Computed values

1. PbCl2, 2D form, in the PbBr2 lattice: GGA-PBE mean electron effective mass 0.45 m_e
2. HfNbSeSTe2, 2D form: GGA-PBEsol (remark: doubtful: differences from other cells or methods may come from unequal k-meshes, smearings or other settings) mean in-plane Young's modulus of the sheet 58.17 N/m
3. In3GaSe3S (space group P3m1), external pressure of 4 GPa: HSE06@PBE computed smallest direct gap 1.271 eV
4. ordered Sn0.25Si0.75 (space group R-3m): r²SCAN volume 23.4 Å³/atom
5. RuCoPtSi6 (space group Imm2), ε_biax = +1.5% in the (100) plane, all other strains zero: PET-MAD-S 1.6 (machine-learned potential) (remark: doubtful: it relaxed to a cell whose proportions differ from the given one's by over 8%) energy relative to the unstrained cell 6.184 meV/atom, mean in-plane stress, positive in tension 4.441 GPa
6. GeSi2C2Sn (space group Imm2): GGA-PBE (remark: doubtful: it includes the strain energy of another functional's geometry) formation energy 0.22 eV/atom
7. WTiV2O8 (space group Pm): r²SCAN net magnetic moment 0.28 μB/atom
8. BaLi9Co2 (space group P6/mmm): MACE-MPA-0 (machine-learned potential) shear modulus (Hill average) 10.34 GPa, Young's modulus (Hill average) 26.01 GPa, elastic constant C11 43.60 GPa, elastic constant C12 13.39 GPa, elastic constant C13 10.74 GPa, elastic constant C33 18.71 GPa
9. In2AlGaSSe3 (space group P3m1), ε_[1-100] = +0.8%, uniaxial: PBE+D3(BJ) mean electron effective mass 0.14 m_e
10. FeCoNi (space group I4mm): r²SCAN net magnetic moment 1.75 μB/atom; vs experimental value: Fe0.333Co0.333Ni0.333 (alloy, Fm-3m): saturation moment per atom 1.702 μB (5 K, SQUID magnetometry)
11. MgHf2O5 (space group Cmcm), (010) plane strained biaxially by +1%: GGA-PBEsol computed smallest direct gap 4.883 eV
12. CeRuPO (space group P4/nmm), at 10 GPa: GGA-PBEsol lattice constant a 3.922 Å, lattice constant c 7.564 Å, density 8.223 g/cm³, mean distance to the nearest neighbour 2.289 Å, shortest distance from P to its first shell of neighbours 2.293 Å, longest distance from P to its first shell of neighbours 2.293 Å; vs experimental value: CeRuPO (tetragonal ZrCuSiAs type, P4/nmm) at ambient pressure: a = 4.028, c = 8.256 Å (powder X-ray diffraction)
13. InGaAlP3 (space group P3m1): rSCAN mean electron effective mass 0.15 m_e
14. LuAlO3 (space group Imma): GGA-PBEsol formation energy -3.37 eV/atom
15. ReMoTe4 (space group P-6m2): MACE-MPA-0 (machine-learned potential) (remark: doubtful: it includes the strain energy of another functional's geometry) formation energy -0.04 eV/atom
16. tetragonal perovskite BaTiO3, (001) plane strained biaxially by +2%: HSE computed band gap 3.23 eV; vs experimental value: BaTiO3 (P4mm): band gap 3.3 eV (n-type)
17. Pb3GeSSe2Te, sheet, +1.5% uniaxial strain along a shortest lattice vector, other dimensions held: GLLB-SC mean electron effective mass 0.18 m_e
18. Ca2FeH6 (space group Fm-3m), in the Ca2OsH6 lattice: GW (G0W0@PBE) computed band gap 2.56 eV
19. Hf2ZrTiO8 (space group P2): HSE computed band gap 4.50 eV
20. ordered Si0.5Ge0.5 (space group P3m1), external pressure of 2 GPa: GFN1-xTB (tight binding) lowest optical phonon at the zone centre (negative if imaginary) 53.16 cm⁻¹
21. CaF2-type NiSi2, ε_[111] = -2%, uniaxial: GGA-PBEsol density of states within about 0.2 eV of the Fermi level 0.301 states/eV per atom, mean Fermi velocity 6.400 10⁵ m/s, energy relative to the unstrained cell 3.643 meV/atom, uniaxial stress, positive in tension -4.499 GPa
22. GeSiN2O (space group Cm): GGA-PBE lattice constant a 5.674 Å, lattice constant b 9.167 Å, lattice constant c 5.034 Å, density 3.671 g/cm³, mean distance to the nearest neighbour 1.721 Å, β of the conventional cell 90.52 °
23. CuGaS2 (space group P4/mmm), +2% uniaxial strain along [001]: CHGNet 0.3.0 (machine-learned potential) lowest optical phonon at the zone centre (negative if imaginary) -186.9 cm⁻¹
24. WMo2C3 (space group P-6m2), external pressure of 9 GPa: PET-OMAD-S (machine-learned potential) lowest optical phonon at the zone centre (negative if imaginary) 161.0 cm⁻¹
25. ordered MgS0.6Se0.4 (space group R3m): GGA-PBEsol density 2.608 g/cm³, mean distance to the nearest neighbour 2.475 Å, lattice constant a 4.081 Å, lattice constant c 49.75 Å, mean distance from the Mg site to its 4 nearest neighbours 2.496 Å
26. chalcopyrite CuGaSe2 (space group I-42d), +1.6% biaxial strain in the (001) plane, other dimensions held: PET-OMAD-S (machine-learned potential) energy relative to the unstrained cell 4.777 meV/atom, mean in-plane stress, positive in tension 2.150 GPa
27. CdHgMg2Se4 (space group Pmm2), +4.5% shear strain between [010] and [100]: PET-OMAD-S (machine-learned potential) lowest optical phonon at the zone centre (negative if imaginary) 24.47 cm⁻¹
28. CoAlNi (space group P3m1): EAM (force field) (remark: doubtful: it relaxed to a cell whose proportions differ from the given one's by over 8%) shear modulus (Hill average) 37.01 GPa, Young's modulus (Hill average) 97.42 GPa, elastic constant C11 150.5 GPa, elastic constant C12 64.02 GPa, elastic constant C13 49.76 GPa, elastic constant C33 167.2 GPa
29. ordered ZnSe0.5Te0.5 (space group P3m1), ε_biax = +2% in the (10-10) plane, all other strains zero: PET-OMAD-S (machine-learned potential) energy relative to the unstrained cell 7.790 meV/atom, mean in-plane stress, positive in tension 2.357 GPa
30. Cs2PbGeI6 (space group Fm-3m), ε_biax = +3% in the (001) plane, all other strains zero: GGA-PBEsol mean distance to the nearest neighbour 3.257 Å, shortest distance from I to its first shell of neighbours 2.918 Å, longest distance from I to its first shell of neighbours 3.217 Å
31. ordered AlSb0.75As0.25 (space group Amm2): PBE+D2 computed smallest direct gap 0.419 eV
32. TiWSi (space group P3m1): r²SCAN formation energy 0.07 eV/atom